Simulation summary

## CoFeTa10 (I4/mmm, no. 139)
vdW-DF2 results
theoretical bandgap energy: 0.00 eV

## Rh2CoFe5 (I4/mmm, no. 139)
DFT (PBEsol) results
electronic density of states near the Fermi level (within about 0.4 eV): 0.814 states/eV per atom
spin polarisation near the Fermi level: -47.85 %
max. atomic spin moment m_s: 2.932 μB

## MgO (Pm-3m, no. 221), pressure: 12 GPa
r2SCAN meta-GGA results
V/N: 8.4 Å^3/atom
expt.: MgO (Fm-3m) at ambient pressure: volume 9.34 Å³/atom (300 K, diffraction)

## CdHg4SeTe4 (Imm2)
optB88-vdW results
V/N: 34.0 Å^3/atom

## Ni4Pt3 (Immm, no. 71), ferromagnetic (110) planes stacked antiferromagnetically
r2SCAN meta-GGA results
density: 15.20 g cm⁻³
avg. NN distance r_NN: 2.573 Å

## C8H20AuF6N4P (C2/m, no. 12)
DFT-LDA results
theoretical bandgap energy: 3.28 eV

## TiPdPb (F-43m)
HSE06 hybrid DFT results
incompressibility: 124 GPa

## Co2CuAl4 (R-3m)
vdW-DF results
electronic density of states near the Fermi level (within about 0.2 eV): 0.339 states/eV per atom

## TiZr3Se4 (Fdd2, no. 43), biaxial ε_∥ = -0.8%, (100) plane
r2SCAN meta-GGA results
unit cell dimension a: 12.26 Å
length of lattice vector b: 14.43 Å
lattice parameter c: 6.963 Å
density: 6.873 g cm⁻³
avg. NN distance r_NN: 2.687 Å
shortest center-to-vertex distance in the Se coordination polyhedron: 2.664 Å

## Zr5WZn2 (I4/mmm), -3% biaxial strain in the (110) plane, other dimensions held
HSE03+SOC results
electronic density of states near the Fermi level (within about 0.2 eV): 0.885 states/eV per atom

## Pt3Nb (I4/mmm, no. 139), biaxial ε_∥ = -1.2%, (001) plane
vdW-DF3-opt1 results
mean magnitude of the group velocity on the Fermi surface: 4.766 10⁵ m/s

## PdCoLaSb2 (P4/nmm, no. 129)
SevenNet-0 (machine-learned potential) results
V/N: 21.5 Å^3/atom